PBE+D3(BJ) gives BaCO3 (space group R3m, rhombohedral) (uniaxial strain ∥ [0001]: +4.5%, transverse dimensions constant) a computed energy band gap of 4.43 eV.

In the lab, MoAl2 (phase not stated) shows a band gap of 0 eV (metallic, no gap). DFT (PBE) gives MoAl2 (space group P6/mmm, hexagonal) a computed energy band gap of 0.00 eV.

DFT (PBE) gives B2 PdBe an elastic constant C44 of 78.43 GPa, a ν_VRH of 0.335, a v_L (polycrystal) of 5.574 km s⁻¹, a shear sound speed (polycrystalline) of 2.775 km s⁻¹ and a Debye temperature from elastic constants of 412.7 K.

DFT (PBEsol) predicts that BeTe (space group F-43m, cubic) (biaxially strained by +2.25% in the (001) plane, cell otherwise fixed) has an ε(0) of 8.7.

Experimentally, unstrained CdSe (P63mc) has a Poisson's ratio of 0.37, a longitudinal speed of sound of 3.68 km/s (polycrystal, 295 K, ultrasonic pulse-echo), a transverse speed of sound of 1.54 km/s (single crystal, 300 K, piezoelectrically active shear mode) and a Debye temperature of 180 K. DFT (PBEsol) gives zinc-blende CdSe (space group F-43m, cubic) (uniaxial strain ε = -2.4% along [001]) a ν_VRH of 0.370, a v_L (polycrystal) of 3.599 km s⁻¹, a shear sound speed (polycrystalline) of 1.637 km s⁻¹ and a Debye temperature from elastic constants of 180.7 K.

DFT (r2SCAN) gives zinc-blende SnC a hole effective mass (harmonic mean over directions) of 0.180 mₑ.

Experimentally, unstrained SnO2 (rutile, P42/mnm) has a band gap of 3.7 eV (0 K). HSE06@PBE predicts that rutile SnO2 (space group P42/mnm, tetragonal) ((001) in-plane biaxial strain of +2.25%) has a computed lowest direct bandgap of 2.528 eV.

Measurements on Ir (Fm-3m) find a bulk modulus of 360 GPa (fcc). MACE-MPA-0 (machine-learned potential) gives Ir a B_0 of 447 GPa.

DFT (PBE) gives Pt2CuAl (space group P3m1, trigonal) a V/N of 14.5 A^3/atom.

DFT (PBEsol) gives GaInAs2 (space group I-42d) a polycrystalline shear modulus in the Voigt-Reuss-Hill approximation of 33.18 GPa, a Hill-averaged Young's modulus of 84.50 GPa, an elastic constant C11 of 92.76 GPa, an elastic constant C12 of 47.12 GPa, an elastic constant C13 of 47.32 GPa and an elastic constant C33 of 90.41 GPa.

optB88-vdW predicts that gamma-TiAl (space group P4/mmm) has a V/N of 16.1 A^3/atom.

When Hf (P63/mmc) is measured, the band gap is 0 eV (a metal, no gap). DFT-LDA gives hcp Hf a computed energy band gap of 0.00 eV.

DFT (PBEsol) predicts that CuAu-ordered Ga2AsP (space group P-4m2, tetragonal) has a ρ of 4.769 g/cm^3, a nearest-neighbor distance averaged over all atoms of 2.389 Å, a length of lattice vector a of 3.923 Å, a lattice parameter c of 5.550 Å and an average nearest-neighbor distance at the 4-coordinate P site of 2.374 Å.

DFT (r2SCAN) predicts that GeSi3 (space group P3m1, trigonal) (uniaxial strain ε = -1% along [0001]) has a V/N of 20.5 A^3/atom.

RPBE gives Nb2IrCu (space group Pmm2) (remark: doubtful: it includes the strain energy of another functional's geometry) an E_form of -0.23 eV atom⁻¹.

DFT (PBEsol) gives cubic K3Sb a polycrystalline shear modulus in the Voigt-Reuss-Hill approximation of 7.92 GPa, a Hill-averaged Young's modulus of 20.28 GPa, an elastic constant C11 of 18.70 GPa, an elastic constant C12 of 13.72 GPa and an elastic constant C44 of 16.29 GPa.